{"formula": "Pd16B3", "sg": "C2/c", "case": "(001) surface", "xc": "r2SCAN meta-GGA", "remark": "on the Pd8B side of (001), next to Pd", "r²SCAN barrier height ΔE‡ for dissociating adsorbed H2O [eV]": 0.93, "kinetic barrier to dissociative adsorption of H2O gas with the r2SCAN meta-GGA [eV]": 0.37, "adsorption energy ΔE_ads of H2O dissociated into neighboring fragments, calculated with r2SCAN [eV]": -0.26, "transition-state energy ETS for dissociative adsorption of H2O (r²SCAN) [eV]": 0.373}
{"formula": "Th2C2S", "sg": "C2/c, no. 15", "xc": "r2SCAN meta-GGA", "bulk elastic modulus [GPa]": 108}
{"formula": "Hf8Zr7WO32", "sg": "P1, no. 1", "xc": "r2SCAN meta-GGA", "calculated density [g/cm^3]": 8.53, "formation energy with respect to competing phases [meV per atom]": 44, "cohesion energy [eV per atom]": 7.58}
{"formula": "ThCu2Ge2", "sg": "I4/mmm", "case": "(103) surface", "xc": "GGA-PBEsol", "work function Φ [eV]": 3.9}
{"formula": "Ba2SiO4 (dibarium silicate)", "sg": "Pnma, no. 62", "xc": "HSE06 hybrid DFT", "theoretical band gap [eV]": 4.5}
{"formula": "Ag2SnTe3", "sg": "Cc, no. 9", "case": "V_Ag⁰ defect", "xc": "r2SCAN meta-GGA", "change in net magnetic moment per vacancy [μ_B]": 0.00}
{"formula": "Na2LiNi3O6", "sg": "P-1, no. 2", "xc": "r2SCAN+U+rVV10", "ΔEf [eV per atom]": -1.4}
{"formula": "CuMo17N36", "sg": "R3m, no. 160", "xc": "HSE06 hybrid DFT", "theoretical band gap [eV]": 0.0}
{"formula": "Ca2Pt2Sn", "sg": "C2/c", "case": "(010) surface", "xc": "r2SCAN+rVV10", "work function Φ [eV]": 3.5}
{"formula": "Y2Sc3Rh2", "sg": "C2/c", "case": "(100) surface", "xc": "r2SCAN meta-GGA", "γ_surf [J/m²]": 1.2}
{"formula": "YSc5N6", "sg": "C2/m", "xc": "r2SCAN meta-GGA", "calculated density [g/cm^3]": 4.61, "formation energy with respect to competing phases [meV per atom]": 39, "cohesion energy [eV per atom]": 6.52}
{"formula": "zinc-blende CdTe", "sg": "F-43m", "case": "(110) surface", "xc": "DD-RSH-CAM, as a correction to r2SCAN+rVV10", "depth of the valence band maximum below the vacuum level from DD-RSH-CAM [eV]": 5.93, "EA (DD-RSH-CAM) [eV]": 3.96, "measured": "ionisation energy = 5.8 eV ((110) face); CdTe (zinc blende, F-43m): electron affinity = 4.28 eV (300 K)"}
{"formula": "Ruddlesden-Popper Sr3Cr2O7", "xc": "r2SCAN+U", "ΔEf [eV per atom]": -2.7}
{"formula": "GeVO2", "sg": "C2/m, no. 12", "xc": "r2SCAN+U", "largest site-resolved magnetic moment [μ_B]": 1.48, "volume magnetization μ0M [T]": 0.00, "magnitude of the spin polarization at the Fermi level [%]": 0.00, "E(lowest non-FM order) − E(FM) [meV per magnetic atom]": -46}
{"formula": "AgGaTeSe", "sg": "I212121", "case": "interstitial Zn", "xc": "the study of a defect (r2SCAN+rVV10, against HSE06's band edges)", "formation energy of the defect with the Fermi level at mid-gap, under growth conditions that favour it [eV]": 2.27, "midgap interstitial formation energy E_form relative to the elemental phase [eV]": 1.09}
{"formula": "Dy3SbO3", "sg": "C2/m, no. 12", "xc": "HSE06 hybrid DFT", "remark": "4f levels left out", "theoretical minimum vertical gap between the valence and conduction bands [eV]": 1.46}